With PBE, we obtain for AlAg [P-6m2, no. 187] (remark: without LO-TO splitting) a highest Γ-point phonon frequency of 249 1/cm.
Calculations on hcp Zn [P63/mmc] (at 8 GPa) with PBEsol yield an a of 2.545 Å, a c-axis lattice parameter of 4.723 Å, a density of 8.196 g/cm3, an average nearest-neighbour interatomic distance of 2.545 Å, a shortest Zn–neighbor distance in the first coordination shell of 2.545 Å and a d_max from Zn to its first coordination shell of 2.781 Å. In the lab, Zn (P63/mmc) at ambient pressure shows a = 2.66, c = 4.93 Å. In the lab, Zn (hcp, P63/mmc) at ambient pressure shows a density of 7100 kg/m³ (293 K).
Calculations on NaCl-type CdTe with PBEsol yield an average DOS within approximately ±0.2 eV of the Fermi level of 0.434 states/eV per atom and a ⟨vF⟩ of 5.798 10⁵ m/s.
With PBE0, we obtain for PtYAs [F-43m, no. 216] (on the lattice of YPtSb) (remark: doubtful: the run may have ended in a false, metastable or unconverged electronic or spin state) a theoretical VBM–CBM gap of 0.50 eV.
Calculations on AlInN2 [P3m1, no. 156] (-3.6% biaxial strain in the (10-10) plane) with PBEsol yield a B0 of 193 GPa.
Calculations on L12 Pd3Ti with LAK yield a volume of 15.7 Å³ per atom. Experiment gives it a volume of 13.94 Å³/atom (diffraction).
Calculations on InAg2Hf [Fm-3m, no. 225] with PBEsol yield an average DOS within approximately ±0.2 eV of the Fermi level of 0.351 states/eV per atom, a ⟨vF⟩ of 7.052 10⁵ m/s, an arithmetic mean of the Voigt and Reuss shear moduli of 29.61 GPa, a VRH-averaged elastic modulus E of 82.32 GPa, an elastic modulus C11 of 133.7 GPa and an elastic modulus C12 of 120.2 GPa.
With LDA, we obtain for SnRhMgLi [F-43m, no. 216] an elastic modulus C44 of 77.90 GPa, a Hill-averaged Poisson ratio of 0.299, a longitudinal sound speed in the polycrystalline material of 5.025 km s⁻¹, a speed of sound (shear waves, polycrystal) of 2.693 km s⁻¹ and an elastic Debye temperature θD of 359.0 K.